Benchmark for double perovskite Sr2CoReO6

Lattice constant c: calculated: PBE+U 7.998 Å; PBEsol 7.939 Å; PBE 8.011 Å | measured: 7.951 Å (rock-salt-ordered double perovskite)
Volume: calculated: r2SCAN 12.17 Å³/atom; PBE 12.47 Å³/atom; PET-OMat-S (machine-learned potential) 12.67 Å³/atom; PBE+U 12.68 Å³/atom; PBEsol 12.01 Å³/atom | measured: 12.30 Å³/atom (diffraction)
Lattice constant a: calculated: PBE 5.584 Å; PBEsol 5.5 Å; PBE+U 5.631 Å | measured: 5.566 Å (rock-salt-ordered double perovskite); 5.563 Å (powder, neutron diffraction)